Computed values

alpha-quartz SiO<sub>2</sub> (P3<sub>2</sub>21, no. 154), +2.4% biaxial strain in the (0001) plane by PBE → theoretical VBM–CBM gap 5.66 eV [experiment: unstrained SiO2 (quartz, P3121): band gap = 9.0 eV (approximate)]
tetragonal ZrHfPb<sub>2</sub>O<sub>6</sub> (P4/mmm, no. 123) by HSE06 → theoretical VBM–CBM gap 3.49 eV
rhombohedral YKS<sub>2</sub> (R-3m, no. 166), +1% uniaxial strain along [11-20] by PBEsol → theoretical VBM–CBM gap 2.17 eV [experiment: YKS2 (R-3m): band gap = 4.01 eV (doped, band edge in photoluminescence excitation)]
rutile HfO<sub>2</sub> (P4<sub>2</sub>/mnm, no. 136) by GW (G0W0@PBEsol) → theoretical VBM–CBM gap 5.61 eV [experiment: HfO2 (phase not stated): band gap = 5.9 eV]
tetragonal InSe (I4/mcm, no. 140), on the lattice of InTe by PBEsol → theoretical VBM–CBM gap 0.19 eV [experiment: unstrained InSe (ε and β): band gap = 1.25 eV (298 K, direct, approximate)]
tetragonal Sn<sub>7</sub>MgO<sub>8</sub> (I4mm, no. 107) by PBE+D3(BJ) (remark: doubtful: the gap is so narrow that the bands may be crossed or inverted) → theoretical VBM–CBM gap 0.03 eV
TlI, sheet by HSEsol → theoretical VBM–CBM gap 3.23 eV
monoclinic Bi<sub>4</sub>Pt<sub>4</sub>Y<sub>3</sub>La (Cm, no. 8) by PBEsol → theoretical VBM–CBM gap 0.00 eV